DFT results

With HSE06, we obtain for dicalcium lead tetraoxide (Pbam) a mean atomic volume of 14 Å³/atom. When it is measured, the volume is 13.73 Å³/atom (diffraction).

Calculations on orthorhombic perovskite lanthanum gallium oxide with r2SCAN yield a mean atomic volume of 12 Å³/atom. In experiments on it, the volume is 11.74 Å³/atom (diffraction).

Calculations on Nb2TiB4 (Immm) with r2SCAN yield a mean atomic volume of 10 Å³/atom.

Calculations on Ni2ZrCaAs2 (P6_3/mmc) with r2SCAN+rVV10 yield a mean atomic volume of 17 Å³/atom.